Computed values

| crystal | symmetry | case | theory | remark | result | experiment |
|---|---|---|---|---|---|---|
| lithium metavanadate | No. 15 | - | r2SCAN | - | magnetic moment per atom 0.00 μ_B/atom | - |
| Cu$_2$FeInSe$_4$ | No. 115 | temperature: 300 | r2SCAN | without scattering by spins | r2SCAN-BTE phonon thermal conductivity at 300 K, maximised over all directions 6.97 W/mK; average lattice thermal conductivity κ$_L$ at 300 K without isotope scattering (Boltzmann transport equation, r2SCAN) 6.41 W/mK; κ$_{lat}$ along the a axis at 300 K from the phonon Boltzmann equation in r2SCAN 6.97 W/mK; lattice thermal conductivity along the b axis at 300 K (BTE, r2SCAN) 6.97 W/mK; c-axis lattice thermal conductivity at 300 K from the Boltzmann transport equation with r2SCAN 5.15 W/mK | - |
| Fe5Ti2WO12 | P1 | double counting: following, bands: pbesol, kelvin: 600, wavelength: 633 | PBEsol+DMFT at 600 K with no U on the anions | - | PM-state gap in the DMFT optical-response calculation 1.4 eV; DMFT reflectance at 633 nm 19 %; DMFT absorption coefficient at 633 nm 5.3 per μm; DMFT absorption onset (α = 5 μm⁻¹) in the insulating state 1.9 eV; solar-weighted absorptance of the 200-nm-thick insulator film from dynamical mean-field theory 44 % | - |
| BiC$_2$H$_2$TeCl | No. 143 | - | rev-vdW-DF2 | - | average volume per atom 18.5 Å3/atom | - |
| Cs$_4$Zn$_7$Sn$_6$Sb$_{10}$(02$\bar{2}$1) surface | No. 161 | - | r2SCAN | - | surface energy γ 0.41 J m-2 | - |
| Li$_4$HgP$_2$ | No. 9 | start: r²SCAN, carriers: electrons | G₀W₀@r2SCAN, with spin-orbit coupling where it matters, at 300 K | - | electron DOS effective mass (G0W0) 0.58 mₑ | - |
| Y$_2$NiZn | No. 225 | spin-orbit: if heavy | r2SCAN | - | ρ$_{ph}$(300 K) along the best-conducting direction (r2SCAN, SOC-corrected where applicable) 29.98 μΩ-cm; ratio of worst-direction to best-direction resistivity in r2SCAN, after any SOC correction 1.00; phonon-limited resistivity at 77 K from the Ziman formula (r2SCAN, including any spin-orbit correction) 6.27 μΩ-cm; relative increase in electron-phonon resistivity with temperature at 300 K in r²SCAN (spin-orbit correction included, if any) 0.344 % per K; Drude momentum relaxation time of electrons at 300 K in r2SCAN, with any spin-orbit coupling correction included 9.3 fs; plasma frequency ω$_p$ (r²SCAN, with any spin-orbit correction) 4.18 eV | - |
| ErGa$_3$ | No. 221 | - | r2SCAN | - | minimum over directions of the r2SCAN phonon-limited resistivity ρ at 300 K 14.51 μΩ-cm; resistivity anisotropy ρ$_{max}$/ρ$_{min}$ (r2SCAN) 1.00; electrical resistivity due to phonon scattering at 77 K, calculated with Ziman's formula and the r2SCAN functional 2.76 μΩ-cm; r2SCAN phonon-limited TCR at 300 K 0.349 % per K; Drude momentum relaxation time at T = 300 K calculated with r²SCAN 6.2 fs; plasma energy ħω_p (r2SCAN) 7.40 eV | - |
| Cs3SbTe4 | Pnma | - | HSE06 | - | theoretical smallest direct band-gap energy E$_g$,dir 1.52 eV | - |
| CaHg(O2)2 | P21/c | - | r2SCAN with independent particles and G0W0's gap | - | variation of the optical absorption onset with polarisation 0.65 eV; ε$_∞$ (IPA) 4.00; photovoltaic efficiency limit for an absorber thickness of 500 nm 8.3 %; absorption coefficient at 589 nm 0.00 per μm | - |
| Tl2TiTa2WO11 | C2/c | - | Meep, on r2SCAN with the gap of HSE06 | - | zone efficiency of a planar lens at 532 nm 79 % | - |
| wurtzite aluminum antimonide | - | - | r2SCAN | - | shear modulus 32 GPa; Young's modulus E 80 GPa | AlSb (F-43m): shear modulus = 31.9 GPa, Young's modulus = 83 GPa (polycrystal, 298 K) |
| Cs2GeSbS4I | P21 | - | HSE06 | - | theoretical smallest direct band-gap energy E$_g$,dir 2.78 eV | - |
| K$_5$Cu$_2$Cd$_4$W$_4$Te$_8$Cl$_{15}$ | No. 146 | - | HSE06 | - | theoretical smallest direct band-gap energy E$_g$,dir 1.23 eV | - |
| CaMg$_5$Ta$_2$O$_2$N$_6$ | No. 8 | NM calculation | r2SCAN | - | formation energy -1.65 eV per atom | - |
| Dy$_2$HfRu$_3$ | No. 123 | - | r2SCAN | - | minimum over directions of the r2SCAN phonon-limited resistivity ρ at 300 K 5.87 μΩ-cm; resistivity anisotropy ρ$_{max}$/ρ$_{min}$ (r2SCAN) 1.08; electrical resistivity due to phonon scattering at 77 K, calculated with Ziman's formula and the r2SCAN functional 1.09 μΩ-cm; r2SCAN phonon-limited TCR at 300 K 0.352 % per K; Drude momentum relaxation time at T = 300 K calculated with r²SCAN 22.1 fs; plasma energy ħω_p (r2SCAN) 6.07 eV | - |